{"compound": "cobalt arsenide sulfide", "space_group": "Pca2₁", "method": "r²SCAN", "remark": "without LO-TO splitting", "highest zone-center phonon frequency [cm-1]": 408}
{"compound": "BiPaO₄", "space_group": "P4/mmm", "method": "r²SCAN", "remark": "without LO-TO splitting", "highest zone-center phonon frequency [cm-1]": 584}
{"compound": "NaLiS", "space_group": "P6₃/mmc", "method": "r2SCAN+rVV10", "remark": "without LO-TO splitting", "highest zone-center phonon frequency [cm-1]": 451}
{"compound": "SrLa2Ga2O7", "space_group": "I4/mmm", "method": "r²SCAN", "remark": "without LO-TO splitting", "highest zone-center phonon frequency [cm-1]": 714}
{"compound": "SrSc₂Se₄", "space_group": "P2/m", "method": "r2SCAN+rVV10", "remark": "without LO-TO splitting", "highest zone-center phonon frequency [cm-1]": 292}
{"compound": "WSb₂O₆", "space_group": "P2₁/c", "method": "r2SCAN+rVV10", "remark": "without LO-TO splitting", "highest zone-center phonon frequency [cm-1]": 969, "experiment": "WSb2O6 (P-1): highest zone-centre phonon 884 cm⁻¹ (nanostructure, 295 K, Raman)"}
{"compound": "Ti(SCN)₂Cl₂", "space_group": "P2/c", "method": "r2SCAN+D4", "remark": "without LO-TO splitting", "highest zone-center phonon frequency [cm-1]": 2144}
{"compound": "LiTaF6", "space_group": "R-3", "method": "r²SCAN", "remark": "without LO-TO splitting", "highest zone-center phonon frequency [cm-1]": 700}
{"compound": "RbSbTe₂", "space_group": "R-3m", "method": "r2SCAN+rVV10", "remark": "without LO-TO splitting", "highest zone-center phonon frequency [cm-1]": 156}
{"compound": "NaAg2CoF6", "space_group": "Fm-3m", "method": "r2SCAN+U", "remark": "without LO-TO splitting", "highest zone-center phonon frequency [cm-1]": 611}
{"compound": "CsZn2Cl5", "space_group": "P31m", "method": "r2SCAN+rVV10", "remark": "without LO-TO splitting", "highest zone-center phonon frequency [cm-1]": 349}
{"compound": "ε-molybdic oxide", "method": "r2SCAN+rVV10", "remark": "without LO-TO splitting", "highest zone-center phonon frequency [cm-1]": 1047, "experiment": "MoO3 (Pnma): highest zone-centre phonon 1004 cm⁻¹ (298 K, b_u Mo-O1 stretch, infrared spectroscopy)"}
{"compound": "CdClF", "space_group": "P4/nmm", "method": "r²SCAN", "remark": "without LO-TO splitting", "highest zone-center phonon frequency [cm-1]": 390}
{"compound": "strontium metatantalate", "space_group": "Pbam", "method": "r²SCAN", "remark": "without LO-TO splitting", "highest zone-center phonon frequency [cm-1]": 868}
{"compound": "Ho2Ge2O7", "space_group": "Fd-3m", "method": "r²SCAN", "remark": "without LO-TO splitting", "highest zone-center phonon frequency [cm-1]": 764}
{"compound": "2H-LiNbS₂", "method": "r²SCAN", "remark": "without LO-TO splitting", "highest zone-center phonon frequency [cm-1]": 460}
{"compound": "PbBrCl₃", "space_group": "P-1", "method": "r2SCAN+rVV10", "remark": "without LO-TO splitting", "highest zone-center phonon frequency [cm-1]": 296}
{"compound": "BaAl(BO3)F2", "space_group": "P-62c", "method": "r²SCAN", "remark": "without LO-TO splitting", "highest zone-center phonon frequency [cm-1]": 1289}
{"compound": "Bi₂O₂(TeO₃)", "space_group": "Aem2", "method": "r2SCAN+D4", "remark": "without LO-TO splitting", "highest zone-center phonon frequency [cm-1]": 767, "experiment": "Bi2O2(TeO3) (Aem2): highest zone-centre phonon 762 cm⁻¹ (nanostructure, 20 nm, Raman)"}
{"compound": "CuC4N3", "space_group": "Ima2", "method": "r²SCAN", "remark": "without LO-TO splitting", "highest zone-center phonon frequency [cm-1]": 2291}
{"compound": "ScSbO₃", "space_group": "R-3", "method": "r2SCAN+D4", "remark": "without LO-TO splitting", "highest zone-center phonon frequency [cm-1]": 747}
{"compound": "palladium(II) selenite", "space_group": "C2/m", "method": "r2SCAN+rVV10", "remark": "without LO-TO splitting", "highest zone-center phonon frequency [cm-1]": 810}
{"compound": "NaTbSi₂O₆", "space_group": "P-1", "method": "r²SCAN", "remark": "without LO-TO splitting", "highest zone-center phonon frequency [cm-1]": 1109}
{"compound": "ordered Sn₀.₅Si₀.₅F₃", "space_group": "P3", "method": "r²SCAN", "remark": "without LO-TO splitting", "highest zone-center phonon frequency [cm-1]": 719}